First-principles data

La2Co3Ni (#166) was studied in PBEsol, where its longitudinal speed of sound in a polycrystal equals 3.914 km/s, its transverse speed of sound in a polycrystal equals 1.552 km/s and its elastic Debye temperature equals 210.5 K. Within r2SCAN, CsAgBr2 (R-3m) is found to have a theoretical band gap of 2.79 eV. ordered AlP0.25As0.75 (#160) was studied in PBEsol, where its bulk modulus equals 76 GPa. Within SCAN0, ordered Hf0.5Zr0.5O2 (#115) is found to have a theoretical band gap of 7.09 eV. MoPt4 (#87) (ε_biax = +0.5% in the (001) plane) was studied in SCAN, where its theoretical band gap equals 0.00 eV. Within SCAN+rVV10, Nb2Ru6B (#225) is found to have a volume of 13.5 Å³ per atom. Within r2SCAN, RbCdBiI6 (#149) (external pressure of 3 GPa) is found to have a change in volume of -15.84 %. wurtzite zinc telluride (+2.4% biaxial (10-10) strain at constant perpendicular cell length) was studied in r2SCAN, where its lowest optical phonon at the zone centre (negative if imaginary) equals 45.31 cm⁻¹, its mean electronic relative permittivity equals 7.735 and its long-wavelength refractive index (mean over directions) equals 2.781. As measured, ZnTe (F-43m) has a refractive index of 3.1 (300 K, near the band gap, on its long-wavelength side). As measured, unstrained ZnTe (F-43m) has an electronic permittivity of 7.28. GaBi3Se3Te3 (#6) was studied in r2SCAN+rVV10, where its hole mass (harmonic mean over directions) equals 0.283 m_e. Within r2SCAN, InAl5P6 (#21) (remark: doubtful) is found to have a mean electron effective mass of 0.34 electron masses. Zn4GeSe5 (I4) was studied in HSEsol, where its theoretical smallest direct gap equals 1.726 eV and its hole mass (harmonic mean over directions) equals 0.488 m_e. Within PET-MAD-S 1.6 (machine-learned potential), Ag2HgGaF6 (#12) is found to have a lowest optical phonon at the zone centre (negative if imaginary) of 29.12 cm⁻¹. Ca4MgAg (#123) was studied in r2SCAN+SOC, where its density of states within about 0.2 eV of the Fermi level equals 0.898 states/eV per atom. Within r2SCAN, CuIn3Sb2S2 (P-4m2) is found to have a density of states within about 0.2 eV of the Fermi level of 0.154 states/eV per atom. Within GFN1-xTB (tight binding), zirconium triselenide (#11) (ε_biax = -3% in the (001) plane) is found to have a density of states within about 0.2 eV of the Fermi level of 0.147 states/eV per atom, an energy relative to the unstrained cell of 13.24 meV/atom and a mean in-plane stress, positive in tension of -3.308 GPa. TaTiNb4Si4 (#83) (+1% biaxial (001) strain at constant perpendicular cell length) was studied in HSE06 (remark: without LO-TO splitting), where its highest zone-center phonon frequency equals 475 cm⁻¹. Y2PtAl3 (#166) was studied in MS2, where its formation energy equals -0.83 eV per atom. Sn2CuIn (#123) (at the lattice parameters of Ag2CuIn) was studied in LDA (remark: doubtful), where its mean Fermi velocity equals 11.26 10⁵ m/s. Na2Li4AsSb (#25) was studied in PET-MAD-S 1.6 (machine-learned potential), where its bulk modulus equals 20 GPa. Rb2LiZrOF5 (I4mm) was studied in r2SCAN+D3(BJ)-ATM (remark: without LO-TO splitting), where its highest zone-center phonon frequency equals 755 cm⁻¹. Within HSEsol, Ag2SbS3 (Imm2) (remark: doubtful: it relaxed to a cell whose proportions differ from the given one's by over 8%; without LO-TO splitting) is found to have a highest zone-center phonon frequency of 365 cm⁻¹. Within PBEsol, Cs2MgC2O6 (R-3m) (remark: doubtful: it relaxed to a cell whose proportions differ from the given one's by over 8%) is found to have a mean electron effective mass of 0.80 electron masses. Within HISS, InB3P3As (#156) (remark: without LO-TO splitting) is found to have a highest zone-center phonon frequency of 849 cm⁻¹. Within r2SCAN, ordered Ta0.5Nb1.5Ni (#38) is found to have a density of 10.38 g/cm³, a mean distance to the nearest neighbour of 2.605 Å, a lattice constant a of 3.566 Å, a lattice constant b of 4.200 Å, a lattice constant c of 12.33 Å and a mean distance from Ta to its 12 nearest neighbours of 2.841 Å.